Computed values

tetragonal strontium hafnate, +2.25% strain along [100], no Poisson relaxation
functional: PET-OMat-S (machine-learned potential)
E(ε) − E(0): 5.424 meV per atom
uniaxial stress σ (positive in tension): 5.455 GPa

Ga4P3As (space group No. 38)
functional: PBEsol
formation energy from the elements: -0.37 eV atom⁻¹

Rb4SnS4 (space group No. 215), using the Cs4SnS4 cell parameters
functional: PBEsol0
calculated direct gap Eg,dir: 3.439 eV

CsK (space group Pm-3m), -3% biaxial strain in the (001) plane, other dimensions held
functional: r²SCAN
mean nearest-neighbor separation: 4.934 Å
shortest center-to-vertex distance in the Cs coordination polyhedron: 4.934 Å
longest Cs–X distance (X = first-shell neighbor): 4.934 Å

CsSnClI2 (space group P4/mmm), at 1 GPa
functional: PBE
volume change: -4.945 %

CsScI4 (space group No. 65)
functional: PBEsol
mean atomic volume: 48.6 Å^3/atom

La2Co3 (space group Cmce), +2% biaxial strain in the (001) plane
functional: MACE-MPA-0 (machine-learned potential)
mean atomic volume: 19.5 Å^3/atom
lab value: unstrained La2Co3 (Cmce): volume = 19.59 Å³/atom (diffraction)

NbMoN2 (space group No. 187)
functional: rev-vdW-DF2
remark: doubtful: it includes the strain energy of another functional's geometry
formation energy from the elements: -0.82 eV atom⁻¹

CdMg3O4 (space group No. 115)
functional: PET-OMat-S (machine-learned potential)
Voigt–Reuss–Hill shear modulus: 39.26 GPa
Hill Young's modulus EH: 105.0 GPa
elastic stiffness c11: 177.9 GPa
elastic stiffness c12: 47.66 GPa
elastic stiffness c13: 95.72 GPa
elastic stiffness c33: 134.3 GPa

ideal beta-cristobalite GeO2 (space group Fd-3m)
functional: PBEsol
mean atomic volume: 21.5 Å^3/atom
lab value: GeO2 (P42/mnm): volume = 9.26 Å³/atom (diffraction)

Ti4C3N (space group No. 166), -0.75% (0001) biaxial strain
functional: PBEsol
mean atomic volume: 9.7 Å^3/atom

KLiNb2O6 (space group No. 155)
functional: HSE06@PBE
calculated Eg: 3.80 eV